{"formula": "L21 Co₂GaMn", "case": "uniaxial [110] strain of +1.6%", "xc": "MACE-MPA-0 (machine-learned potential)", "cell volume per atom [Å³ per atom]": 12}
{"formula": "Cl₆KMgSb", "sg": "No. 149", "xc": "r2SCAN", "cell volume per atom [Å³ per atom]": 30}
{"formula": "CaGa2S2Se2", "sg": "Cccm", "xc": "HSE12", "cell volume per atom [Å³ per atom]": 24}
{"formula": "titanium monoxide", "sg": "No. 187", "observed": "TiO (Fm-3m): volume 9.11 Å³/atom (diffraction)", "xc": "CHGNet 0.3.0 (machine-learned potential)", "cell volume per atom [Å³ per atom]": 10}